Simulation summary

According to r2SCAN+SOC, NbZr2 (P6/mmm) (same cell size and shape as HfZr2) has a calculated band gap Eg of 0.00 eV.

According to rVV10, Sb3GaSe3STe2 (Cm) has an average distance from Se to the nearest atom of 2.538 angstrom and an average distance from S to the nearest atom of 2.602 angstrom.

At the HSE06 level, TiGe3Te8 (P2) shows an atomic volume of 29.7 Å^3/atom.

At the TM level, Ti2Ag (I4/mmm) (-1.5% axial strain in the [001] direction) shows an electronic density of states near the Fermi level (within about 0.2 eV) of 0.560 states/eV per atom and an average electron speed at the Fermi level of 3.706 10⁵ m/s.

According to r²SCAN, SrCa2Zn (P4mm) (remark: doubtful) has a ρph(300 K) in the ab plane of 26.27 μΩ-cm and an electron-phonon coupling constant λ of 0.287.

According to vdW-DF, alpha-magnesium sesquicarbide (-3.6% biaxial strain in (001), no Poisson relaxation) has a strain-induced change in total energy of 26.83 meV/atom and a mean in-plane normal stress in the tension-positive convention of -9.548 GPa.

According to HSEsol, NbGa (Cmcm) (-0.5% (010) biaxial strain) has an atomic volume of 15.9 Å^3/atom.

At the GGA-PBEsol level, CoZn5 (R32) shows an atomic volume of 12.7 Å^3/atom.

Experiment gives GaP (F-43m) a volume of 20.24 Å³/atom (diffraction). At the MS1 level, 2H-gallium(III) phosphide shows an atomic volume of 20.6 Å^3/atom.

According to r²SCAN, MgSr2Al7 (P-4m2) (on the lattice of MgLa2Al7) (remark: doubtful) has an electronic density of states near the Fermi level (within about 0.2 eV) of 0.226 states/eV per atom.

At the r²SCAN level, WGa2 (R-3m) shows an atomic volume of 16.5 Å^3/atom.

At the HSE06 level, LaMo2Si2C (P4/mmm) shows a wavenumber of the lowest-lying optical phonon at the Brillouin zone centre (negative if imaginary) of 130.9 cm-1.